DFT results

Crystal  Symmetry  System  Method  Remark  Work function φ [eV]  lab value
W-doped Cu(111) with 0.25 ML W substituted in the surface layer  -  -  DFT-PBEsol  the added element's arrangement is assumed  4.82  -
orthorhombic HfSi (hafnium monosilicide)  Pnma, No. 62  (111)-oriented surface, outer planes as cut: Hf/Hf/Si/Hf at depths of 0.0/0.3/0.6/0.7 Å, axes: 6.9 × 3.8 × 5.2 Å  r2SCAN+rVV10//rev-vdW-DF2  not checked against measurements  3.50  -
tetragonal Mo₅Si₃ (pentamolybdenum trisilicide)  I4/mcm, No. 140  (101)-oriented surface, outer planes as cut: Si/Mo/Mo/Si at depths of 0.0/0.4/1.1/1.5 Å, axes: 9.7 × 9.7 × 4.9 Å  RPBE//rev-vdW-DF2  not checked against measurements  4.22  -
orthorhombic ZrSi₂ (zirconium disilicide)  Cmcm, No. 63  (111)-oriented surface, outer planes as cut: Si/Zr/Zr/Si at depths of 0.0/0.1/0.9/1.0 Å, axes: 3.7 × 14.8 × 3.7 Å  RPBE//rev-vdW-DF2  not checked against measurements  3.77  ZrSi2 (Cmcm): work function = 3.95 eV
orthorhombic ScSi (scandium monosilicide)  Cmcm, No. 63  (111)-oriented surface, outer planes as cut: Sc/Sc/Si/Si at depths of 0.0/0.6/0.7/2.5 Å, axes: 4.0 × 9.9 × 3.7 Å  optB88-vdW//rev-vdW-DF2  not checked against measurements  3.22  -
cubic TiN (titanium mononitride)  Fm3̄m, No. 225  (223)-oriented surface, unreconstructed stepped surface with N-terminated (111) terraces, edge termination favoured by PBEsol at midpoint chemical potentials, minimum coordination number 3 (on N), N-deficient by 0.33 atoms per period vs. bulk and terraces  DFT-PBEsol  not checked against measurements  6.01  TiN (Fm-3m): work function = 4.5 eV
tetragonal WSi₂ (tungsten disilicide)  I4/mmm, No. 139  (211)-oriented surface, outer planes as cut: Si/Si/W/Si at depths of 0.0/0.5/0.9/1.4 Å, axes: 3.2 × 3.2 × 7.9 Å  RPBE//rev-vdW-DF2  not checked against measurements  4.96  WSi2 (I4/mmm): work function = 4.7 eV (300 K)
hexagonal Ru (ruthenium metal)  P6₃/mmc, No. 194  (1 1 2̄ 11) facet, non-reconstructed, misoriented from the (0001) plane  RPBE on rescaled PBEsol geometries  not checked against measurements  4.42  -
cubic Ir (iridium)  Fm3̄m, No. 225  (211)-oriented surface, surface relaxed with 1×1 periodicity, 15.7 Å slab terminated at a 0.78 Å interplanar gap  DFT-r2SCAN  -  5.29  Ir (phase not stated): work function = 5.4 eV (value at 0 K, vacuum thermionic emission)
Rh  Fm-3m  (465) surface, unreconstructed, vicinal to (111)  LDA on rescaled PBEsol geometries  not checked against measurements  5.33  Rh (fcc, Fm-3m): work function = 4.98 eV (298 K)
hexagonal TaSi₂ (tantalum disilicide)  P6₄22, No. 181  (101̄1)-oriented surface, outer planes as cut: TaSi/Si/Si/Si at depths of 0.0/0.5/1.1/1.2 Å  rev-vdW-DF2  not checked against measurements  4.30  TaSi2 (P6222): work function = 4.71 eV (298 K)
NbSi2  P6422  (10-12) surface, outer planes as cut: NbSi/Si/Si/Si at depths of 0.0/0.4/0.8/0.9 Å  rev-vdW-DF2  not checked against measurements; the surface reconstructs far from this termination  4.19  NbSi2 (P6222): work function = 4.2 eV
Pb  Fm-3m  (223) surface, unreconstructed, vicinal to (111)  DFT-PBEsol  not checked against measurements  3.83  Pb (Fm-3m): work function = 4.02 eV (mean of literature values)
tetragonal CuAl₂ (copper dialuminide)  I4/mcm, No. 140  (111)-oriented surface, outer planes as cut: Al2/Al/Cu2/Al at depths of 0.0/0.6/0.8/1.0 Å, axes: 6.0 × 6.0 × 4.9 Å  RPBE//rev-vdW-DF2  not checked against measurements  4.16  -
cubic NiAl (nickel monoaluminide)  Pm3̄m, No. 221  (3 2 1̄) facet, non-reconstructed, misoriented from the (110) plane  DFT-PBEsol  not checked against measurements  4.62  -
cubic RuAl (ruthenium aluminide)  Pm3̄m, No. 221  (5 1̄ 1) facet, unreconstructed, vicinal to Al-ended (100), second lowest-energy edge termination in PBEsol at midway chemical potentials, whose least coordinated atom is Al with 4 neighbours, with 1 more Al atom per period than the crystal and its terraces would have  LDA on rescaled PBEsol geometries  not checked against measurements  3.85  -
tetragonal Pt₂Si (diplatinum silicide)  I4/mmm, No. 139  (301)-oriented surface, outer planes as cut: Pt/Pt/Si/Pt at depths of 0.0/0.6/1.0/1.3 Å, axes: 4.0 × 4.0 × 6.0 Å  r2SCAN+rVV10//rev-vdW-DF2  not checked against measurements  4.89  Pt2Si (I4/mmm): work function = 5.17 eV (photoemission in ultrahigh vacuum)
orthorhombic TiSi₂ (titanium disilicide)  Fddd, No. 70  (011)-oriented surface, outer planes as cut: Si2/Ti2/Si2/Si2 at depths of 0.0/1.0/1.9/3.0 Å, axes: 4.8 × 8.3 × 8.5 Å  r2SCAN+rVV10//rev-vdW-DF2  not checked against measurements  4.99  TiSi2 (Fddd): work function = 3.95 eV
orthorhombic RhSi (rhodium silicide)  Pnma, No. 62  (001)-oriented surface, outer planes as cut: Si/Rh/Rh/Si at depths of 0.0/0.9/1.5/2.5 Å, axes: 5.6 × 3.1 × 6.4 Å  optB88-vdW//rev-vdW-DF2  not checked against measurements  4.92  -
cubic NiSi₂ (nickel disilicide)  Fm3̄m, No. 225  (100)-oriented surface, outer planes as cut: Ni/Si2/Ni/Si2 at depths of 0.0/1.4/2.7/4.1 Å  RPBE//rev-vdW-DF2  not checked against measurements  4.04  NiSi2 (Fm-3m): work function = 5.03 eV
cubic CoSi (cobalt monosilicide)  P2₁3, No. 198  (201)-oriented surface, outer planes as cut: Si/Si/Si/Si at depths of 0.0/0.3/0.6/0.9 Å  rev-vdW-DF2  not checked against measurements  4.83  CoSi (P213): work function = 4.87 eV (polycrystal)
Rh2Si  Pnma  (111) surface, outer planes as cut: Rh/Si/Si/Rh at depths of 0.0/0.1/0.3/0.9 Å, axes: 5.5 × 3.9 × 7.4 Å  optB88-vdW//rev-vdW-DF2  not checked against measurements  5.11  -
bare Re(0001)  -  -  RPBE on r2SCAN+rVV10 geometries  -  4.82  -
orthorhombic TiSi (titanium monosilicide)  Pnma, No. 62  (100)-oriented surface, outer planes as cut: Si/Si/Ti/Ti at depths of 0.0/0.6/1.4/2.4 Å, axes: 6.5 × 3.6 × 5.0 Å  optB88-vdW//rev-vdW-DF2  not checked against measurements  5.09  -
cubic Al (aluminum)  Fm3̄m, No. 225  (100)-oriented surface, without surface reconstruction  RPBE on rescaled PBEsol geometries  not checked against measurements  4.20  work function = 4.2 eV (fcc, single crystal, (100) face)
tetragonal Al₃Ti (titanium trialuminide)  I4/mmm, No. 139  (103)-oriented surface, outer planes as cut: Al/Ti/Al/Al at depths of 0.0/0.6/1.1/1.7 Å, axes: 3.8 × 3.8 × 8.6 Å  r2SCAN+rVV10//rev-vdW-DF2  not checked against measurements  4.23  -
orthorhombic Ni₂Si (dinickel silicide)  Pnma, No. 62  (110)-oriented surface, outer planes as cut: Ni/Ni/Ni/Ni at depths of 0.0/0.4/0.6/1.0 Å, axes: 5.0 × 3.7 × 7.0 Å  optB88-vdW//rev-vdW-DF2  not checked against measurements  4.86  Ni2Si (Pnma): work function = 4.94 eV
orthorhombic NiSi (nickel monosilicide)  Pnma, No. 62  (011)-oriented surface, outer planes as cut: Si2/Si2/Ni2/Ni2 at depths of 0.0/1.0/1.7/2.1 Å, axes: 5.2 × 3.4 × 5.6 Å  r2SCAN+rVV10//rev-vdW-DF2  not checked against measurements; the surface reconstructs far from this termination  4.58  NiSi (Pnma): work function = 4.84 eV
MoSi₂ (molybdenum disilicide)  -  (2 1 1̄) facet, C11b structure, unreconstructed, vicinal to (110), lowest-energy edge termination in PBEsol at midway chemical potentials, whose least coordinated atom is Si with 5 neighbours, stoichiometric  r2SCAN+rVV10 on rescaled PBEsol geometries  not checked against measurements  4.57  -
Co(0001) with Zn in a quarter of its top layer  -  -  RPBE  the added element's arrangement is assumed  4.58  -
CoSi₂ (cobalt disilicide)  -  (132)-oriented surface, fluorite structure, unreconstructed, vicinal to (111), terraces terminated by a complete Si-Co-Si trilayer, most stable edge termination in PBEsol at mid-range chemical potentials, lowest-coordinated atom 5-fold Si, Si excess of 1 per period relative to bulk plus terraces  r2SCAN+rVV10 on rescaled PBEsol geometries  not checked against measurements  5.05  -
pseudomorphic Ag_2ML/Mo(110) surface  -  -  RPBE  the added element's arrangement is assumed  4.27  -